Simulation summary

GGA-PBEsol predicts that ordered FeGe0.25Si0.75 in R3, no. 146 has a lattice parameter along the a axis of 6.299 angstrom, a c of 7.781 angstrom, a density of 7.085 g/cm^3, a mean nearest-neighbour (NN) spacing of 2.290 angstrom, a minimum first-shell distance around Fe of 2.281 angstrom and a maximum distance from Fe to its first-shell neighbors of 2.764 angstrom.
vdW-DF-cx gives cubic CsPbF3 in Pm-3m, no. 221 a mean atomic volume of 22.8 Å^3/atom. Measurements on it find a volume of 21.77 Å³/atom (diffraction).
PET-MAD-S 1.6 (machine-learned potential) predicts that monoclinic Cd3TeO6 (biaxially strained by +2% in the (001) plane) has an E_strain of 6.533 meV/atom and a mean in-plane normal stress in the tension-positive convention of 4.076 GPa.
GGA-PBE predicts that α-Ti (+1% biaxial strain parallel to (0001), zero out-of-plane strain) has an electronic density of states near the Fermi level (within about 0.2 eV) of 1.111 states/eV per atom, an average vF of 2.685 10⁵ m/s, an E_strain of 1.712 meV/atom and a mean in-plane normal stress in the tension-positive convention of 2.463 GPa.